With PBEsol, we obtain for a (11-20) slab of F6 Fr1 Rh1 (space group R-3, rhombohedral) (4.0 Å thin film) a net magnetization of 0.25 Bohr magnetons per atom.

With HSE06, we obtain for the Ag<sub>Pt</sub><sup>0</sup> defect (next to 2 Ag, 2 Hf and 8 Pt) in Ag1 Hf1 Pt6 (space group P4/mmm, tetragonal) (vs. pure elements, 32 atoms/cell) (remark: doubtful: it includes the strain energy of another functional's geometry) a defect formation enthalpy ΔH<sub>f</sub> of 0.58 eV.

With HSE06, we obtain for a (100) slab of Ba1 In1 Sn1 Zn2 (space group P4/nmm, tetragonal) (7.0 Å thin film) a density of states within about 0.2 eV of the Fermi energy of 0.378 states/eV per atom.

Calculations on Ag1 Pd2 Zr1 (space group P4/mmm, tetragonal) with SevenNet-0 (machine-learned potential) (remark: without LO-TO splitting) yield a top zone-centre optical mode of 187 cm⁻¹.

With PET-MAD-S 1.6 (machine-learned potential), we obtain for the Bi<sub>Te</sub> defect (next to 5 Pb and 1 Sn) in Pb6 Sn1 Te7 (space group R-3, rhombohedral) (on 1 of 14 sublattice sites) a substitution energy E<sub>sub</sub> of 1.19 eV.

Calculations on Pt4Bi3SbSe4 (space group Cm) with BEEF-vdW yield a cell volume per atom of 24.7 Å³/atom.

Calculations on the v<sub>Sn</sub><sup>0</sup> defect (site 2 of 3) in Au3 Ba2 Ge1 Sn4 (space group P-4m2, tetragonal) (vs. pure elements, 30 atoms/cell) with r2SCAN yield a defect formation enthalpy ΔH<sub>f</sub> of 0.88 eV.

Calculations on the Co<sub>Ni</sub> defect in Ag3 Cu2 Ni1 Sn2 (space group P-4m2, tetragonal) (on 1 of 4 sublattice sites) with BEEF-vdW yield a density of states within about 0.4 eV of the Fermi energy of 0.406 states/eV per atom.

When Fe2 Ge1 Mn1 (hexagonal DO19, P63/mmc) is measured, the saturation moment per atom is 1.212 μB (5 K, vibrating sample magnetometry). With r2SCAN+SOC, we obtain for Fe2 Ge1 Mn1 (space group Fm-3m, cubic) a net magnetization of 1.42 Bohr magnetons per atom.

Calculations on C3 Hf6 N2 O1 (space group C2/m, monoclinic) with HSE06 yield a density of states within about 0.4 eV of the Fermi energy of 0.187 states/eV per atom.

With MS1, we obtain for a thin film exposing the (100) face of Hf1 Sc1 Sn1 (~8 Å slab cut parallel to {110} of the tetragonal parent structure, with Lu occupying the outermost Sc sites) a WF of 3.77 eV.

With optPBE-vdW, we obtain for the Rh<sub>Ir</sub> defect in Ir1 La3 O7 (space group Cmcm, orthorhombic) (on 1 of 4 sublattice sites) (remark: doubtful: it includes the strain energy of another functional's geometry) a substitution energy E<sub>sub</sub> of 0.06 eV.

With PBEsol, we obtain for Sc2Au3Ag (space group P4mm) a density of states within about 0.2 eV of the Fermi energy of 0.365 states/eV per atom, a modulus of rigidity (Hill average) of 54.31 GPa, a Young's modulus (Voigt–Reuss–Hill average) of 142.9 GPa, an elastic constant C<sub>11</sub> of 161.7 GPa, an elastic constant C<sub>12</sub> of 118.9 GPa and an elastic constant C<sub>13</sub> of 92.11 GPa.

Calculations on C2 Cr3 (space group Cmcm, orthorhombic) with HSE06 yield a density of states within about 0.4 eV of the Fermi energy of 0.454 states/eV per atom.

Calculations on the Al<sub>B</sub> defect in B1 Pd2 (space group Pnnm, orthorhombic) (on 1 of 8 sublattice sites) with HSE06 yield a substitution energy E<sub>sub</sub> of -0.20 eV.

Calculations on Pb substituting for Zr in Hf2ZrNbN4 (space group R-3m) (1 in 4) with r2SCAN yield a cell parameter a of 3.222 angstrom, a unit cell dimension c of 31.59 angstrom, an average nearest-neighbor distance at the 6-coordinate dopant site of 2.493 angstrom and a change in cell volume per atom of 2.759 %.

Calculations on the Br<sub>S</sub> defect (next to 2 Cr and 1 Sb) in Cr1 S3 Sb1 (space group Pnma, orthorhombic) (on 1 of 24 sublattice sites) with LDA (remark: doubtful: it includes the strain energy of another functional's geometry) yield a substitution energy E<sub>sub</sub> of 0.26 eV.

With PBEsol, we obtain for the Li<sub>Mg</sub> defect in Ca1 Mg2 Y3 (space group P4/mmm, tetragonal) (on 1 of 8 sublattice sites) a substitution energy E<sub>sub</sub> of 0.53 eV.

Calculations on a (010) slab of As2 Ga5 P3 (space group Cm, monoclinic) (7.8 Å thin film) with r2SCAN yield a surface energy of 0.81 J/m2.

Calculations on a (001) slab of As1 Au2 Rb1 S4 (space group I222, orthorhombic) (8.6 Å thin film) with vdW-DF-C09 yield an electron affinity of 3.83 eV.

With r2SCAN, we obtain for a neutral As vacancy in Ti4As3 (space group I-43d) (28-atom cell) a density of states within about 0.4 eV of the Fermi energy of 0.698 states/eV per atom.

With GAM, we obtain for a (110) slab of Co1 Pt8 (space group I4/mmm, tetragonal) (5.8 Å thin film) (remark: doubtful: it includes the strain energy of another functional's geometry) a surface energy of 1.63 J/m2.

Calculations on the (110) surface of HfFeB4 (space group Cmmm) (11.1 Å film) with LDA yield a computed bandgap energy of 0.00 eV.

With vdW-DF3-opt1, we obtain for the Ga<sub>Al</sub> defect in Al2 Ba1 Ge2 La1 (space group P-3m1, trigonal) (on 1 of 8 sublattice sites) a density of states within about 0.4 eV of the Fermi energy of 0.445 states/eV per atom.

Calculations on a (110) slab of In4 Rh1 Sc5 (space group P4/mmm, tetragonal) (8.9 Å thin film) with HSE06 (remark: doubtful) yield a net magnetization of 0.02 Bohr magnetons per atom.

Experimentally, As2 O6 Zn3 (P21/c) has a volume of 15.22 Å³/atom (120 K, diffraction). Calculations on As2 O6 Zn3 (space group P2<sub>1</sub>/c, monoclinic) with SevenNet-0+D3(BJ) (machine-learned potential) yield a cell volume per atom of 15.1 Å³/atom.

Calculations on Mo substituting for Al in beta1-Cu3Al (space group Fm-3m) (1 in 8) with MS-PBEl (remark: doubtful: it includes the strain energy of another functional's geometry) yield a substitution energy E<sub>sub</sub> of 2.91 eV.

With LDA, we obtain for the Al<sub>Ga</sub> defect in Ga4 Pt1 Rh1 (space group P4/mmm, tetragonal) (on 1 of 16 sublattice sites) (remark: doubtful: it includes the strain energy of another functional's geometry) a substitution energy E<sub>sub</sub> of -0.40 eV.

Experimentally, SiO2 (amorphous, fused quartz) has a shear modulus of 31 GPa (293 K) and a Young's modulus of 73 GPa. Calculations on β-cristobalite SiO2 (space group I-42d) with MACE-MPA-0 (machine-learned potential) yield a modulus of rigidity (Hill average) of 30.13 GPa, a Young's modulus (Voigt–Reuss–Hill average) of 64.40 GPa, an elastic constant C<sub>11</sub> of 89.44 GPa, an elastic constant C<sub>12</sub> of -40.70 GPa, an elastic constant C<sub>13</sub> of 14.06 GPa and an elastic constant C<sub>33</sub> of 86.52 GPa.

Calculations on Ca1 O4 W1 (space group C2/c, monoclinic) with r2SCAN yield a cell parameter a of 7.434 angstrom, a lattice parameter b of 11.36 angstrom and a unit cell dimension c of 5.258 angstrom.

Calculations on a neutral Ru vacancy in K2NbRuO6 (space group Fm-3m) (40-atom cell) with r2SCAN (remark: doubtful) yield a density of states within about 0.4 eV of the Fermi energy of 0.480 states/eV per atom.

Calculations on the v<sub>Ge</sub><sup>0</sup> defect (next to 4 Sn) in Ge3 Si1 Sn2 (space group I-4m2, tetragonal) (vs. pure elements, 30 atoms/cell) with PET-MAD-S 1.6 (machine-learned potential) yield a defect formation enthalpy ΔH<sub>f</sub> of 1.33 eV.